DFT results

monoclinic Mg1 Se3 Sn4 Te2 (#8) | PBE | energy of formation: -0.48 eV per atom
rhombohedral lithium niobate (#161), Mn_Li, 25% Mn doping | PBE (remark: doubtful: the moment doesn't fit the electron count, so bands are partly filled on this k-mesh) | theoretical widest gap near the Fermi level: 0.965 eV | theoretical gap between filled and empty levels: 0.000 eV [measured: LiNbO3 (R3c): optical gap = 3.72 eV (single crystal, undoped)]
monoclinic ordered Hf0.5Zr0.5NbO4 (#6) | WC (remark: doubtful) | density of states within about 0.4 eV of the Fermi level: 0.424 states/eV per atom
B2 ScRh (Pm-3m), (110) surface, 11.3 Å film | HSE06 | work function: 4.06 eV
beta-silicon nitride(0001) surface, 4.4 Å slab | PBE0@PBE | ionization potential: 7.13 eV
cubic ordered Mg0.75Cd0.25S (#221), neutral S_i, 32-atom host supercell | PBE | theoretical widest gap near the Fermi level: 0.544 eV | theoretical gap between filled and empty levels: 0.544 eV
marcasite-type ruthenium diantimonide, neutral N_i, biaxially strained by +0.8% in the (001) plane, supercell of 24 atoms, ruthenium-rich | PBE | defect formation energy: 2.53 eV
beta-NbNO | PBEsol | lattice constant a: 4.952 Å | lattice constant b: 5.017 Å | lattice constant c: 5.168 Å [measured: a = 4.97, b = 5.033, c = 5.193 Å (298 K, X-ray diffraction, on the paper's own axes)]
MgZnSe2 (R3m), (11-20) surface, 8.3 Å film | PBE | mean distance to the nearest neighbour: 2.464 Å | distance between the film's outermost nuclei: 6.748 Å | shortest distance between two atoms: 2.405 Å
thortveitite-type indium disilicate, Bi_Si, sublattice concentration 1/6 | r2SCAN+D3(BJ) | net spin moment of the cell: 1 μB | largest spin moment on one atom: 0.256 μB
α-titanium trichloride, sheet, 1L | rev-vdW-DF2 | cleavage energy: 0.23 J/m²
rhombohedral Pt1 Te1 (#166), Ga_Pt, sublattice concentration 1/14 | PBE | density of states within about 0.4 eV of the Fermi level: 0.465 states/eV per atom
In4NP2As (R3m), (11-20) surface, 6.1 Å film | PBEsol | electron affinity: 4.48 eV
rhombohedral ordered InGa0.5Al0.5O3 (#146), Hg_Al, sublattice concentration 1/4 | r2SCAN+rVV10 | theoretical widest gap near the Fermi level: 1.546 eV | theoretical gap between filled and empty levels: 0.000 eV
orthorhombic ordered Ge0.25Si0.75(100) surface (#31), slab thickness 11.6 Å, H-passivated | HSE06@PBE | theoretical smallest direct gap: 1.567 eV
Ru3Pt (Imm2), (100) surface, 6.8 Å film | PBE | work function: 4.83 eV
monoclinic Ge1 N4 Si2(010) surface (#11), 7.4 Å slab | PBEsol | surface energy: 2.63 J/m²
C38-type manganese aluminum germanide, neutral V_Mn, 24-atom host supercell | PBEsol | mean outward shift of the defect site's first shell of neighbours: -0.037 Å | largest shift of a host atom: 0.120 Å
chalcopyrite cadmium tin phosphide(110) surface, 4.2 Å slab | MACE-MPA-0 (machine-learned potential) | surface energy: 0.49 J/m²
rhombohedral ordered AgCl0.5Br0.5 (#166), Hg_Ag, sublattice concentration 1/14 | PBEsol | substitution energy: 0.50 eV
monoclinic ordered Mg0.5Zn0.5O(010) surface (#8), 8.3 Å slab | PET-MAD-S 1.6 (machine-learned potential) | surface energy: 1.37 J/m²
orthorhombic Ag1 Ba1 O2 (#63) | rev-vdW-DF2 | density of states within about 0.2 eV of the Fermi level: 0.167 states/eV per atom
rhombohedral Cr1 Na1 Se2(11-20) surface (#166), 7.3 Å slab | HSEsol | electron affinity: 4.16 eV
monoclinic Co1 Fe1 Pd4 (#8) | EAM (force field) | transverse speed of sound in a polycrystal: 2.179 km/s | elastic Debye temperature: 305.2 K